| crystal | symmetry | case | method | remark | result | experiment |
|---|---|---|---|---|---|---|
| AlGa2SbSe4Te2 | R3m | superlattice with 1/1 periodicity | rev-vdW-DF2 | - | formation energy -0.38 eV/atom | - |
| Ta2Co | I4/mcm | - | PBEsol | - | formation energy -0.27 eV/atom | - |
| ZnIn2GeAs2P2 | P-421m | 2 + 2 superlattice | PBEsol+D3(BJ) | - | theoretical band gap 0.25 eV | - |
| TiCrMn | I4mm | - | SCAN+rVV10 | - | density of states within about 0.4 eV of the Fermi level 0.610 states/eV per atom | - |
| Mn2Cu5Ni5 | Pmm2 | 1 + 1 superlattice | MACE-MPA-0 (machine-learned potential) | not the ground state | shear modulus (Hill average) 56.02 GPa; Young's modulus (Hill average) 148.5 GPa; Poisson's ratio (Hill average) 0.326; longitudinal speed of sound in a polycrystal 5.070 km/s; transverse speed of sound in a polycrystal 2.578 km/s; elastic Debye temperature 377.4 K | - |
| Yb2PdPtSb2 | P-4m2 | 1 + 1 superlattice | SevenNet-l3i5 (machine-learned potential) | - | shear modulus (Hill average) 25.50 GPa; Young's modulus (Hill average) 68.68 GPa; Poisson's ratio (Hill average) 0.346; longitudinal speed of sound in a polycrystal 3.267 km/s; transverse speed of sound in a polycrystal 1.583 km/s; elastic Debye temperature 183.0 K | - |
| CuNi2 | P-3m1 | - | RPA@PBEsol | doubtful: it includes the strain energy of another functional's geometry | formation energy -0.01 eV/atom | - |
| Ag2Au | P-3m1 | - | PBEsol | - | theoretical band gap 0.00 eV | - |
| CuHf2PdTi2 | Cmmm | superlattice with 1/1 periodicity | MS-PBEl | - | density of states within about 0.4 eV of the Fermi level 0.672 states/eV per atom | - |
| Y2Pt4PbGe | P-6m2 | 2 + 2 superlattice | PET-OMat-S (machine-learned potential) | - | bulk modulus 118 GPa | - |
| C2FeY | Cc | - | HSE06 | doubtful: it includes the strain energy of another functional's geometry | formation energy 0.01 eV/atom | - |
| AlBi4InSr2 | Pmma | superlattice with 2/2 periodicity | r²SCAN+D4 | - | volume 30.1 Å³/atom | - |
| GeRu | Pm-3m | - | PBEsol | - | formation energy -0.30 eV/atom | - |
| CrMn2O8W | Amm2 | superlattice with 1/1 periodicity | r²SCAN0 | - | theoretical band gap 2.24 eV | - |
| AsCo2Te2 | - | ultrathin sheet, 2L, θ = 180°, Te atop Co | LDA | - | density of states within about 0.2 eV of the Fermi level 0.622 states/eV per atom; binding energy of the two layers 0.287 J/m² | - |
| TaNbMo8 | P4/m | 1 + 1 superlattice | SevenNet-0 (machine-learned potential) | - | formation energy -0.13 eV/atom | - |
| SbTi3 | Cmcm | - | PBEsol | - | reflectance at 589 nm 55.74 %; refractive index at 589 nm 2.939; extinction coefficient at 589 nm 3.323; refractive index at 193 nm 1.609; extinction coefficient at 193 nm 2.395 | - |
| CaIMgSb | - | ultrathin sheet, double layer, interlayer rotation 180°, I–I eclipsed across the interface | HSE06+D3 | - | ionization energy 5.58 eV | - |
| TaMoRh2 | P4/mmm | 4 + 4 superlattice | SevenNet-l3i5 (machine-learned potential) | - | volume 15.5 Å³/atom | - |
| In3GaTeSeS2 | Pm | 1 + 1 superlattice | MS0 | - | mean electron effective mass 0.36 m_e | - |
| Ag2BaGe2 | I4/mmm | - | PET-MAD-S 1.6 (machine-learned potential) | - | volume 22.8 Å³/atom | volume = 22.42 Å³/atom (diffraction) |
| Cd4Mg2S4SeTe | Cm | - | r2SCAN | - | hole mass (harmonic mean over directions) 0.369 m_e | - |
| AlHfNiPd | F-43m | - | r²SCAN+rVV10 | doubtful: it includes the strain energy of another functional's geometry | formation energy -0.72 eV/atom | - |
| RuV5 | Cmmm | - | PET-MAD-S 1.6 (machine-learned potential) | - | volume 13.2 Å³/atom | - |